According to EAM (force field), AgCu7(110) (P4/mmm) (film 9.2 angstroms in thickness) has a γ_surf of 1.2 J m⁻².
At the r2SCAN+SOC level, HfIr2Sc (Immm) shows a volume per atom of 17 Å³/atom.
According to r2SCAN, Cu substituting for Zn in Rb4CdZnSn2 (C2/m) (1 in 4) has a total magnetic moment per cell of 0.903 μ_B and a largest local magnetic moment (spin contribution) of 0.084 μ_B.
According to PBEsol+D3(BJ), AlF5HLu (I4mm) has a heat of formation of -3.3 eV per atom.
According to r2SCAN, In-site Ga (6-fold site) in In4LaPd (P2_1/m) (1/16 substitution) has a DOS near E_F (about ±0.4 eV) of 0.353 states/eV per atom.
According to PBEsol, Ni-site Al (13-fold site) in Co4Fe3Ni2Pt3 (Pm) (1/6 substitution) has a DOS near E_F (about ±0.4 eV) of 1.019 states/eV per atom, a degree of spin polarisation around E_F of -40.55 %, a total magnetic moment per cell of 50.03 μ_B and a largest local magnetic moment (spin contribution) of 2.780 μ_B.
At the PBEsol level, a neutral missing La atom (12-fold site) in Al3La2Zn2 (P2_1/m) (28-atom simulation cell) shows a DOS near E_F (about ±0.4 eV) of 0.681 states/eV per atom.
According to r2SCAN, the (11-20) surface of Cd3HgS2Se2 (R3m) (10.5 Å film) has a γ_surf of 0.3 J m⁻².
At the PBEsol level, a neutral missing Mn atom (14-fold site) in BGe2Mn6 (P-62m) (27-atom simulation cell) (remark: doubtful) shows a DOS near E_F (about ±0.4 eV) of 0.884 states/eV per atom, a degree of spin polarisation around E_F of 37.23 %, a total magnetic moment per cell of 20.44 μ_B and a largest local magnetic moment (spin contribution) of 2.542 μ_B.
At the PBEsol level, Rh-site Cu in Rh3Ti (Pm-3m) (1/24 substitution) shows a DOS near E_F (about ±0.4 eV) of 0.865 states/eV per atom.
As measured, ClKMoO5P (C2/m) has an ordered moment of 0.54 μB (for Mo, 1.5 K, neutron powder diffraction). At the r2SCAN level, ClKMoO5P (P4/nmm) shows a largest local magnetic moment (spin contribution) of 0.496 μ_B.
At the optPBE-vdW level, IrLa4Lu2Te2 (Amm2) shows a heat of formation of -0.8 eV per atom.
According to PBEsol, IrRe3Ta4 (Pmmm) has a DOS near E_F (about ±0.4 eV) of 0.620 states/eV per atom, a G_VRH of 126.1 GPa, an aggregate Young's modulus Y (VRH) of 331.7 GPa, a highest phonon frequency at q = 0 for the cell used in the calculation of 209.0 cm^-1, a Poisson's ratio from the Hill-averaged bulk and shear moduli of 0.315 and a longitudinal sound velocity v_l (polycrystalline) of 4.929 km/s.
According to vdW-DF2, Pd5Pt3Ru (Imm2) (remark: doubtful: the cells may be in different spin or electronic states, so their differences needn't come from the stated change) has a volume per atom of 17 Å³/atom.
At the r2SCAN level, a (110)-oriented film of As2Cs2Ga2O (≈8-Å-thick layer, indices in the ordered crystal's lattice basis) shows an electron affinity χ of 1.4 eV.
At the r2SCAN level, neutral interstitial Ba in BaK2S4Th (P2/m) (32-atom simulation cell) shows a displacement d_max of the most displaced host atom of 3.712 Å.
According to PBEsol, BaInPdSn2 (I4mm) has a heat of formation of -0.7 eV per atom.
At the r2SCAN level, Hf-site Nb in F6HfMn (Fm-3m) (1/4 substitution) (remark: doubtful: the run may have ended in a false, metastable or unconverged electronic or spin state) shows a substitution energy of 4.4 eV.
At the HSE06 level, a neutral missing Ir atom (site 2 of 3) in Ir5PtSc6 (Cmmm) (36-atom host supercell, chemical potentials taken from the elemental phases) (remark: doubtful: it includes the strain energy of another functional's geometry) shows a ΔE_f of 2.3 eV.
At the HSE12s level, Ca-site Sc in CaO4Ti2 (Cmcm) (1/6 substitution) shows a DOS near E_F (about ±0.4 eV) of 0.111 states/eV per atom.
At the MACE-MPA-0 (machine-learned potential) level, ordered Cs2S0.5Te0.25Se0.25 (C2/m) shows a volume per atom of 51 Å³/atom.
According to r2SCAN+rVV10, Te substituting for Bi in Ba2BiTaO6 (R-3) (1 in 4) has a total magnetic moment per cell of 1 μ_B and a largest local magnetic moment (spin contribution) of 0.136 μ_B.
According to PBEsol+D3(BJ), ordered BaS0.2Se0.8(100) (Immm) (film 4.6 angstroms in thickness) has a calculated E_gap of 2.5 eV.
According to GAM, a neutral S vacancy (site 4 of 6) in a sheet of TiSnS3Se (36-atom cell) (remark: doubtful) has an ionization potential (IP) of 5.6 eV.
According to HSE06, vanadium-site Mn in AuPdS4V2 (P-3m1) (1/8 substitution) has a substitution energy of 3.6 eV.
According to PBEsol, B3CHf2 (Imm2) (remark: doubtful: the cell and its end members may not have kept one structure) has a mixing enthalpy with respect to P6/mmm HfB2 and P6/mmm HfC2 of 63.87 meV/atom.
According to r2SCAN+SOC, Si-site Mg in NiSi2 (Fm-3m) (1/32 substitution) (remark: doubtful) has a substitution energy of -0.5 eV.
At the PBEsol level, In-site Cr in Ni3Sn-type InNi3 (1/6 substitution) shows a DOS near E_F (about ±0.4 eV) of 1.230 states/eV per atom, a total magnetic moment per cell of 0.032 μ_B and a largest local magnetic moment (spin contribution) of 0.797 μ_B.
According to PBEsol, Pb3S2Te(010) (C2/c) (film 19.5 angstroms in thickness) has an ionization potential (IP) of 4.6 eV.
At the r2SCAN level, ordered In0.4Ga0.6P0.2As0.8(100) (Imm2) (film 8.2 angstroms in thickness) shows a γ_surf of 0.6 J m⁻².
According to PBEsol, a neutral In vacancy (site 1 of 2) in In2NAs (Pmc21) (32-atom cell, from the pure elements) has a ΔE_f of 3.2 eV.
According to r2SCAN, Ni substituting for In in AuIn2 (Fm-3m) (1 in 16) has a lattice parameter a of 6.515 Å, a mean distance between the dopant and its 4 nearest neighbours of 2.779 Å and a relative change in volume per atom of -2.301 %.